Simulation summary

Experimentally, TiO2 (P42/mnm) has a volume of 10.39 Å³/atom (300 K, diffraction). Calculations on TiO2 (space group P42/nmc) with MACE-MPA-0 (machine-learned potential) yield a cell volume per atom of 10.5 A^3/atom.
With GFN1-xTB (tight binding), we obtain for ordered Ga0.75Al0.25As (space group Cm) (under biaxial strain of -3% in the (010) plane) a cell volume per atom of 22.6 A^3/atom.
Calculations on PbMoO3 (space group Pm-3m) (at 20 GPa) with DFT (r2SCAN) yield a cell volume per atom of 11.8 A^3/atom.
With PBE+U, we obtain for Co2InCrO5 (space group P63/mmc) a cell volume per atom of 12.6 A^3/atom.
With PET-OMat-S (machine-learned potential), we obtain for Ba8Sb4OH2 (space group I4/mmm) (+1.2% biaxial strain in the (001) plane) a cell volume per atom of 35.8 A^3/atom.
Calculations on HfZr2O6 (space group Immm) (under 16 GPa) with PET-OMat-S (machine-learned potential) yield a cell volume per atom of 10.4 A^3/atom.
Calculations on Cu2Sc3GaO8 (space group R-3m) with DFT (r2SCAN) yield a cell volume per atom of 11.5 A^3/atom.
With DFT (PBE), we obtain for ordered Ga0.25Al0.75N (space group P3m1) a cell volume per atom of 10.9 A^3/atom.